Simulation summary

Ba<sub>2</sub>V<sub>3</sub>O<sub>9</sub> (P2<sub>1</sub>), +1.5% strain applied along the [001] axis by r²SCAN -> cell volume per atom 15.1 A^3/atom; vs observed: unstrained Ba2V3O9 (P21): volume 14.70 Å³/atom (diffraction)
In<sub>6</sub>NP<sub>2</sub>As<sub>3</sub> (P3m1) by N12 -> cell volume per atom 24.8 A^3/atom
CdHg2MnS4 (Cm) by LDA (remark: not the ground state) -> cell volume per atom 23.3 A^3/atom
RbLi₂As (No. 225) by vdW-DF3-opt1 -> cell volume per atom 21.1 A^3/atom
FrScTe<sub>2</sub> (P6<sub>3</sub>/mmc) by rVV10 -> cell volume per atom 37.3 A^3/atom
BeZn2SeTe2 (Imm2) by HSE06 -> cell volume per atom 24.6 A^3/atom
Ba<sub>2</sub>Ir<sub>2</sub>Zn (Immm) by PET-OMat-S (machine-learned potential) -> cell volume per atom 25.7 A^3/atom
Ba<sub>2</sub>Br<sub>5</sub> (Ibam) by r²SCAN -> cell volume per atom 33.2 A^3/atom
Zn<sub>4</sub>SeSPo<sub>2</sub> (I-4) by PBEsol+D3 -> cell volume per atom 25.2 A^3/atom
Ba<sub>3</sub>CuN<sub>2</sub>O (P4/mmm) by SevenNet-0 (machine-learned potential) -> cell volume per atom 22.3 A^3/atom
Sr4ZnCdAs4 (Cm) by PET-OMat-S (machine-learned potential) -> cell volume per atom 28.7 A^3/atom
ScIn<sub>3</sub>AlN<sub>5</sub> (R3m), +2% strain applied along the [1-100] axis by PBEsol -> cell volume per atom 14.3 A^3/atom
Al<sub>5</sub>C<sub>3</sub>N (P6<sub>3</sub>mc), -1% strain applied along the [11-20] axis by PBEsol -> cell volume per atom 11.3 A^3/atom; vs observed: unstrained Al5C3N (P63mc): volume 11.22 Å³/atom (diffraction)
CoNiCu<sub>2</sub> (I-4m2) by MACE-MPA-0 (machine-learned potential) -> cell volume per atom 11.4 A^3/atom
MgSbSe<sub>2</sub>I (C2/m) by PET-OMat-S (machine-learned potential) -> cell volume per atom 28.8 A^3/atom
WMoRuPt (Pmmm) by PET-OMAD-S (machine-learned potential) -> cell volume per atom 14.7 A^3/atom